SnGe5N8 (Pm); PET-OMAD-S+D3(BJ) (machine-learned potential); volume per atom 13 Å³/atom
monoclinic arsenic sulfoiodide (AsSI) (P21/m, No. 11); vdW-DF3-opt1; volume per atom 29 Å³/atom
rhombohedral rubidium hexachlorozirconate (Rb2ZrCl6) (R-3, No. 148), +2.4% biaxial strain in the (11-20) plane; HSE06+D3(BJ); volume per atom 29 Å³/atom; vs measured: unstrained Rb2ZrCl6 (Fm-3m): volume 29.29 Å³/atom (diffraction)
rhombohedral ordered Mg0.5Hg0.5O (R-3m, No. 166); SCAN+rVV10; volume per atom 13 Å³/atom